Computed values

Compound	Space group	System	experiment	Method	Remark	Volume [Å³/atom]
titanium dioxide(B)	-	-	TiO2 (P42/mnm): volume = 10.41 Å³/atom (diffraction)	PBEsol	-	11.8
trigonal Cs₂AgCrCl₆	P3̄m1	ε_[112̄0] = +1%, uniaxial	-	LDA	-	25.7
orthorhombic VNbTi₂Si₄	Pmmm	at a pressure of 2.5 GPa	-	r²SCAN	-	14.2
trigonal WSSe	P3m1	-	-	PBE+D3(BJ)	-	18.6
WTaP2I2	P-6m2	-	-	rev-vdW-DF2	-	21.3
monoclinic ordered Sc₀.₈₇₅Al₀.₁₂₅N	C2/m	ε_[100] = -1.2%, uniaxial	-	PBEsol	-	10.8
rhombohedral Y₃LuO₆	R3	-	-	SevenNet-0 (machine-learned potential)	-	14.6
LaSb5O12	R-3m	-	volume = 13.96 Å³/atom (293 K, diffraction)	MACE-MPA-0 (machine-learned potential)	-	14.6
hexagonal GaGe	P6₃/mmc	-	-	PET-MAD-S 1.6 (machine-learned potential)	-	19.5
NbTi3O8	Pmm2	+4.5% biaxial strain in the (100) plane	-	PBEsol	-	18.3
trigonal ScInYN₃	P3̄m1	-	-	PBE	-	13.1
Co3Fe	C2/m	-	-	MEAM (force field)	-	11.3
In2Al2BAs5	Cm	-1% biaxial strain in the (001) plane	-	PBEsol	-	22.4
rhombohedral nickel gallate	R3m	ε_[0001] = +1.5%, uniaxial	-	PBE	-	10.7
cubic zirconium dodecaboride	Fm3̄m	-	volume = 7.81 Å³/atom (140 K, diffraction)	PBEsol	-	7.7
Cu2CoSn	Fm-3m	-	-	PBEsol	-	13.3
monoclinic BaZrFe₄P₄	C2/m	+1.6% biaxial strain parallel to (100)	-	PET-OMat-S (machine-learned potential)	-	15.2
CSn9	I-4	-	-	PBEsol	-	29.9
tetragonal cesium superoxide	-	+2% biaxial strain parallel to (001)	unstrained CsO2 (I4/mmm): volume = 24.55 Å³/atom (diffraction)	LDA	-	21.7
hexagonal molybdenum phosphide	P6₃/mmc	-1.5% biaxial strain parallel to (101̄0)	unstrained MoP (P-6m2): volume = 14.35 Å³/atom (diffraction)	PET-MAD-S 1.6 (machine-learned potential)	-	14.1
tetragonal ordered Zr₀.₂₅Ti₀.₇₅O₂	P4̄m2	at a pressure of 16 GPa	-	GFN1-xTB (tight binding)	-	9.8
monoclinic Ag₃In₃SnSb	Pm	-1.2% biaxial strain parallel to (010)	-	PET-OMAD-S (machine-learned potential)	-	22.6
orthorhombic ordered Sn₀.₇₅Ge₀.₂₅O₂	Pmmm	-	-	MACE-MPA-0 (machine-learned potential)	-	11.9
orthorhombic dicalcium ruthenate	Cmce	-	Ca2RuO4 (Pbca): volume = 12.69 Å³/atom (diffraction)	r²SCAN	-	12.5
trigonal ZrMo₂ReS₈	P3m1	-	-	PBE+D3(BJ)	-	18.3
trigonal ordered In₀.₅Ga₀.₅Sb	P3m1	-	-	PBEsol	-	31.6
hexagonal ordered Si₀.₅Ge₀.₅O₂	P6₃mc	-	-	PBEsol	doubtful	19.3
rhombohedral HfSnO₄	R3̄m	at a pressure of 7.5 GPa	-	vdW-DF-cx	-	10.8
trigonal InGaAl₂Sb₄	P3m1	P3m1 atomic arrangement with 20% mixed pairs	-	PBEsol	-	30.4
tetragonal Na₂Ba₂H₃F₃	P4̄m2	at a pressure of 3 GPa	-	PBEsol	-	13.9
rock-salt thallium chloride	Fm3̄m	-	TlCl (Pm-3m): volume = 29.68 Å³/atom (diffraction)	PET-MAD-S 1.6 (machine-learned potential)	-	33.4
α-manganese sulfate	-	ferromagnetic (001) sheets with alternating magnetization	MnSO4 (Cmcm): volume = 12.09 Å³/atom (diffraction)	AM05	-	11.8